Computed values

Ni₂Si₃ (P6₃/mmc) was studied in PBEsol, where its bulk modulus equals 173 GPa. Si₄C₃Ge (P4̄3m) (under 4 GPa) was studied in MACE-MPA-0 (machine-learned potential), where its average volume per atom equals 12.5 Å^3/atom. KYS₂ (R3̄m) (under biaxial strain of +2% in the (112̄0) plane, other dimensions fixed) was studied in DD-r2SCANH, where its computed Eg equals 4.18 eV. Experimentally, KYS2 (R-3m) has a band gap of 4.01 eV (doped, band edge in photoluminescence excitation). YZrIn (P6₃/mmc) was studied in HSE06, where its bulk modulus equals 77 GPa.